[PBE+D3(BJ)] NbW2MoS8 in Imm2, No. 44, uniaxial strain ε = -3% along [001]: lattice constant a = 3.216 Å, cell length b = 23.98 Å, c-axis lattice parameter = 5.363 Å, density = 6.528 g/cm³, average nearest-neighbor distance = 2.395 Å, minimum distance from W to its nearest neighbors = 2.390 Å
[PBE] PdTeSe in P2_1/c, No. 14, uniaxial strain ε = +1.6% along [001]: lattice constant a = 6.615 Å, cell length b = 6.362 Å, c-axis lattice parameter = 6.601 Å, density = 7.484 g/cm³, average nearest-neighbor distance = 2.602 Å, minimum distance from Te to its nearest neighbors = 2.689 Å
[PBEsol] Sc3In2N5 in C2/m, No. 12: lattice constant a = 10.65 Å, cell length b = 3.222 Å, c-axis lattice parameter = 7.834 Å, density = 6.135 g/cm³, average nearest-neighbor distance = 2.235 Å, cell angle beta (conventional cell) = 119.0 °
[r2SCAN] PtCu5Al2 in R-3m, No. 166, at p = 6 GPa: lattice constant a = 4.095 Å, c-axis lattice parameter = 20.11 Å, density = 9.667 g/cm³, average nearest-neighbor distance = 2.445 Å, minimum distance from Al to its nearest neighbors = 2.448 Å, longest Al bond length in the first coordination shell = 2.943 Å
[PBEsol] Ni3Sb2PBr in C2, No. 5, uniaxial strain ε = +0.75% along [100]: lattice constant a = 11.16 Å, cell length b = 7.790 Å, c-axis lattice parameter = 7.843 Å, density = 7.317 g/cm³, average nearest-neighbor distance = 2.322 Å, minimum distance from Br to its nearest neighbors = 2.345 Å
[PBE] SrCeO3 (strontium cerate) in P3m1, No. 156, ε_biax = -4.5% in the (0001) plane: lattice constant a = 3.688 Å, c-axis lattice parameter = 6.366 Å, density = 6.106 g/cm³, average nearest-neighbor distance = 2.290 Å, minimum distance from Ce to its nearest neighbors = 2.193 Å, longest Ce bond length in the first coordination shell = 2.507 Å [experiment: unstrained SrCeO3 (perovskite, Pnma): density = 5.854 g/cm³ (from unit-cell volume)]
[PBEsol] ZrTi3O8 in Cm, -3% biaxial strain in the (010) plane: lattice constant a = 10.25 Å, cell length b = 3.932 Å, c-axis lattice parameter = 7.420 Å, density = 4.313 g/cm³, average nearest-neighbor distance = 1.897 Å, minimum distance from Ti to its nearest neighbors = 1.842 Å
[r2SCAN] calcio-olivine (dicalcium silicate), ε_biax = -1.5% in the (001) plane: lattice constant a = 11.06 Å, cell length b = 6.663 Å, c-axis lattice parameter = 5.144 Å, density = 3.017 g/cm³, average nearest-neighbor distance = 1.825 Å, minimum distance from Si to its nearest neighbors = 1.628 Å [experiment: Ca2SiO4 (gamma orthorhombic, Pnma): a = 11.214, b = 6.758, c = 5.076 Å (powder, Pnma setting, X-ray diffraction, on the paper's own axes); unstrained Ca2SiO4 (γ (olivine structure), Pnma): density = 2.97 g/cm³ (293 K)]